DFT results

At the GGA-PBEsol level, TaVO5 (tantalum vanadium oxide) [P2/m] shows a V/N of 12.4 Å^3/atom. In experiments on TaVO5 (Pnma), the volume is 16.19 Å³/atom (diffraction).

According to PBEsol+D3(BJ), SSeZn2 [P3m1] has a V/N of 20.1 Å^3/atom.

According to GGA-PBEsol, the Na-Mg-Sn compound Na2MgSn [P63/mmc] has a lowest zone-center optical phonon frequency (negative if imaginary) of 47.82 cm⁻¹.

According to LDA, the Co-Al compound CoAl4 [C2/m] (at a pressure of 10 GPa) (remark: doubtful) has a lattice parameter a of 8.874 Å.

According to LDA, ClOV [Pmmn] (-2.4% isotropic strain within the (001) plane) has a DOS within ~0.2 eV of E_F of 1.052 states/eV per atom, a spin polarisation near the Fermi level of 100 % and a highest spin moment of any atom of 1.790 μ_B. When unstrained ClOV (orthorhombic, Pmmn) is measured, the ordered moment is 1.48 μB (for V, 4 K).

According to bond-order (force field), wurtzite CdTe [P63mc] (+2% biaxial strain in the (11-20) plane, other dimensions held) has a strain energy per atom of 6.981 meV per atom and a mean in-plane stress σ_∥ (positive = tensile) of 1.567 GPa.

According to MACE-MPA-0 (machine-learned potential), BaSrZr2O6 (barium strontium zirconium oxide) [Cmmm] has a V/N of 15.0 Å^3/atom.

According to GGA-PBE, wurtzite BP [P63mc] has a calculated bandgap energy of 1.06 eV. Experiment gives BP (sphalerite) a band gap of 2.1 eV (298 K, approximate).

According to PBE+D3(BJ), Ga4In4S3Se5 [P3m1] (remark: without LO-TO splitting) has a maximum zone-center phonon frequency (no LO-TO splitting) of 308 cm⁻¹.

At the PET-OMAD-S (machine-learned potential) level, the Au-Cu-Sn compound Au2CuSn [C2/m] (at a pressure of 0.5 GPa) shows a V/N of 17.3 Å^3/atom.

According to r²SCAN, the Pt-Al compound PtAl2 [I4/mmm] (-2% isotropic strain within the (001) plane) has a V/N of 14.6 Å^3/atom. Experimentally, unstrained PtAl2 (Fm-3m) has a volume of 17.20 Å³/atom (diffraction).

According to GGA-PBE, InTe [I4/mcm] has a calculated bandgap energy of 0.00 eV. In experiments on InTe (I4/mcm), the band gap is 0.4 eV (tetragonal TlSe-type, 77 K, scanning tunnelling spectroscopy).

According to CHGNet 0.3.0 (machine-learned potential), CoZnO2 (cobalt zinc oxide) [P1] has a K_0 of 97 GPa.

At the optB88-vdW level, AsIMo [Pnma] (-1% isotropic strain within the (001) plane) shows a DOS within ~0.4 eV of E_F of 0.584 states/eV per atom.

At the GGA-PBE level, AsNiSi [F-43m] shows a DOS within ~0.2 eV of E_F of 0.574 states/eV per atom and a mean Fermi velocity ⟨v_F⟩ of 5.821 10⁵ m/s.

According to GGA-PBEsol, Cd8S3Te5 [P3m1] (+1% uniaxial strain parallel to [0001]) has a strain energy per atom of 0.425 meV per atom and a longitudinal stress in uniaxial tension (+) or compression (−) of 0.560 GPa.

According to GGA-PBEsol, rock-salt TiN [Fm-3m] has a DOS within ~0.2 eV of E_F of 0.401 states/eV per atom and a mean Fermi velocity ⟨v_F⟩ of 7.355 10⁵ m/s.

At the LDA level, In3Ga2N5 (indium gallium nitride) [Cm] (remark: doubtful: it includes the strain energy of another functional's geometry) shows a formation energy per atom of -0.35 eV/atom.

At the r²SCAN level, NaBeSb (sodium beryllium antimonide) [P63/mmc] (-0.8% isotropic strain within the (0001) plane) (remark: without LO-TO splitting) shows a maximum zone-center phonon frequency (no LO-TO splitting) of 550 cm⁻¹.

At the LDA level, MnI2 [C2/m] shows a directionally averaged hole effective mass (harmonic mean) of 0.639 m_0 and a highest spin moment of any atom of 4.165 μ_B. Experiment gives MnI2 (hexagonal, P-3m1) an ordered moment of 4.6 μB (for Mn, neutron diffraction).

At the MACE-MPA-0 (machine-learned potential) level, the Ru-Pt compound Ru5Pt3 [P-6m2] (+1.6% isotropic strain within the (0001) plane) shows a strain energy per atom of 13.54 meV per atom and a mean in-plane stress σ_∥ (positive = tensile) of 8.912 GPa.

At the SevenNet-0 (machine-learned potential) level, InS (indium sulfide) [I4/mcm] (+1.5% uniaxial strain parallel to [001]) shows a strain energy per atom of 1.075 meV per atom and a longitudinal stress in uniaxial tension (+) or compression (−) of 0.891 GPa.

At the LDA level, GeSi2 [P3m1] shows a V/N of 20.2 Å^3/atom.

According to GLLB-SC, Ga8P7Sb [Cm] has a CBM effective mass of 0.17 m_0.

At the GGA-PBE level, LiH [Fm-3m] (-1% uniaxial strain along [111]) shows a lattice parameter a of 3.989 Å, a mass density of 0.832 g cm⁻³, a mean NN distance of 1.995 Å, a shortest H–neighbor distance in the first coordination shell of 1.995 Å, a largest H–ligand distance in the first coordination shell of 1.995 Å and a mean lateral strain ε_lat of 0.045 %. Experiment gives unstrained LiH (NaCl type, Fm-3m) a = 4.08 Å (298 K). Experiment gives unstrained LiH (cubic, Fm-3m) a density of 0.78 g/cm³ (298 K).

According to GGA-PBEsol, In2CrO6 [P-31m] (+1.5% uniaxial strain along [0001]) has a lowest zone-center optical phonon frequency (negative if imaginary) of -135.7 cm⁻¹.

According to PBE+D3(BJ), S2Se2VZr [P-3m1] has a formation energy per atom of -1.05 eV/atom.

At the HSEsol level, AgBiO2 (silver bismuth oxide) [P4mm] (constrained to the AuBiO2 lattice) shows a calculated bandgap energy of 1.00 eV.

At the GGA-PBEsol level, Al5Co2MnPtNi [Pm] shows a formation energy per atom of -0.59 eV/atom.

At the HSE level, BiCuOSe [P4/nmm] shows a calculated bandgap energy of 1.25 eV. As measured, BiCuOSe (P4/nmm) has a band gap of 0.8 eV (tetragonal ZrCuSiAs type, powder, 300 K, UV-Vis diffuse reflectance).

At the PET-MAD-S 1.6 (machine-learned potential) level, GeSi4Sn3 [P2] (+2% uniaxial strain parallel to [010]) shows a strain energy per atom of 2.190 meV per atom and a longitudinal stress in uniaxial tension (+) or compression (−) of 1.386 GPa.

According to r²SCAN, CoGeNiSi [Pmc21] has a DOS within ~0.2 eV of E_F of 0.305 states/eV per atom.